Zn2YNbO6 (Cc) / MACE-MPA-0 (machine-learned potential) (remark: without LO-TO splitting) / highest phonon wavenumber at q = 0 (without LO–TO splitting) 717 cm^-1
barium strontium zirconium oxide (Ba2SrZr3O9) (Pmm2) / MACE-MPA-0 (machine-learned potential) (remark: without LO-TO splitting) / highest phonon wavenumber at q = 0 (without LO–TO splitting) 765 cm^-1
ordered Hg0.5Zn0.5S (P3m1), -3% uniaxial deformation along [11-20] / SevenNet-l3i5 (machine-learned potential) (remark: without LO-TO splitting) / highest phonon wavenumber at q = 0 (without LO–TO splitting) 313 cm^-1
antimony tritelluride (R-3m), +1.5% uniaxial deformation along [11-20] / PET-OMat-S+D3(BJ) (machine-learned potential) (remark: without LO-TO splitting) / highest phonon wavenumber at q = 0 (without LO–TO splitting) 158 cm^-1; vs experiment: unstrained Sb2Te3 (rhombohedral, R-3m): highest zone-centre phonon = 165 cm⁻¹ (Raman spectroscopy)
ordered Ga0.75Al0.25P (Pmm2) / DFT-PBEsol (remark: without LO-TO splitting) / highest phonon wavenumber at q = 0 (without LO–TO splitting) 442 cm^-1
Ba2LaTaO6 (Pmm2), at 4 GPa / DFT-PBEsol (remark: without LO-TO splitting) / highest phonon wavenumber at q = 0 (without LO–TO splitting) 807 cm^-1
Mn6Zn2BN (P4/mmm) / MACE-MPA-0 (machine-learned potential) (remark: without LO-TO splitting) / highest phonon wavenumber at q = 0 (without LO–TO splitting) 702 cm^-1
TiRuIrAl intermetallic (P4mm), +2% uniaxial deformation along [110], cell otherwise fixed / DFT-PBEsol (remark: without LO-TO splitting) / highest phonon wavenumber at q = 0 (without LO–TO splitting) 401 cm^-1
marcasite-type ruthenium diantimonide, biaxial ε_∥ = -2%, (001) plane / PET-OMat-S+D3(BJ) (machine-learned potential) (remark: without LO-TO splitting) / highest phonon wavenumber at q = 0 (without LO–TO splitting) 272 cm^-1
cubic LaAlO3 (Pm-3m) / DFT-PBE (remark: without LO-TO splitting) / highest phonon wavenumber at q = 0 (without LO–TO splitting) 644 cm^-1
Y2InN3 (Immm) / PET-MAD-S 1.6 (machine-learned potential) (remark: without LO-TO splitting) / highest phonon wavenumber at q = 0 (without LO–TO splitting) 512 cm^-1
TaWGe2Si2 (C2) / PET-OMat-S (machine-learned potential) (remark: without LO-TO splitting) / highest phonon wavenumber at q = 0 (without LO–TO splitting) 386 cm^-1
hexagonal close-packed aluminum / DFT-PBEsol (remark: without LO-TO splitting) / highest phonon wavenumber at q = 0 (without LO–TO splitting) 321 cm^-1
Li2InSn (Fm-3m), at 2 GPa / PET-OMAD-S (machine-learned potential) (remark: without LO-TO splitting) / highest phonon wavenumber at q = 0 (without LO–TO splitting) 315 cm^-1
ordered BaZr0.5Ti0.5O3 (Fm-3m), at 10 GPa / DFT-PBE (remark: without LO-TO splitting) / highest phonon wavenumber at q = 0 (without LO–TO splitting) 817 cm^-1
GaBSb2 (R3m) / DFT-r2SCAN (remark: without LO-TO splitting) / highest phonon wavenumber at q = 0 (without LO–TO splitting) 555 cm^-1
silicon, at 1.5 GPa / DFT (LDA) (remark: without LO-TO splitting) / highest phonon wavenumber at q = 0 (without LO–TO splitting) 521 cm^-1; vs experiment: Si (diamond cubic, Fd-3m) at ambient pressure: highest zone-centre phonon = 520 cm⁻¹ (single crystal, micro-Raman)
zinc-blende Si0.5Ge0.5, biaxial ε_∥ = -1.5%, (001) plane / DFT-PBEsol (remark: without LO-TO splitting) / highest phonon wavenumber at q = 0 (without LO–TO splitting) 415 cm^-1; vs experiment: Si0.5Ge0.5 (diamond-type random alloy, Fd-3m): highest zone-centre phonon = 490 cm⁻¹ (film, 300 K, Raman scattering)
antiperovskite Cr3GaN (Pm-3m) / PET-OMat-S (machine-learned potential) (remark: without LO-TO splitting) / highest phonon wavenumber at q = 0 (without LO–TO splitting) 644 cm^-1
NaCl-type rubidium bromide / DFT-PBE (remark: without LO-TO splitting) / highest phonon wavenumber at q = 0 (without LO–TO splitting) 76 cm^-1; vs experiment: RbBr (Fm-3m): highest zone-centre phonon = 88 cm⁻¹ (film, far-infrared transmission)
sodium copper selenide (NaCuSe) (P4/nmm), +2.4% uniaxial deformation along [110], cell otherwise fixed / DFT-PBEsol (remark: without LO-TO splitting) / highest phonon wavenumber at q = 0 (without LO–TO splitting) 190 cm^-1
cobalt nickel telluride (CoNiTe2) (P-3m1) / CHGNet 0.3.0 (machine-learned potential) (remark: without LO-TO splitting) / highest phonon wavenumber at q = 0 (without LO–TO splitting) 239 cm^-1
LaGaPb intermetallic (P63/mmc) / MACE-MPA-0 (machine-learned potential) (remark: without LO-TO splitting) / highest phonon wavenumber at q = 0 (without LO–TO splitting) 174 cm^-1
rock-salt scandium mononitride (Fm-3m) / DFT (LDA) (remark: without LO-TO splitting) / highest phonon wavenumber at q = 0 (without LO–TO splitting) 317 cm^-1; vs experiment: ScN (Fm-3m): highest zone-centre phonon = 340.7 cm⁻¹ (film, spectroscopic ellipsometry)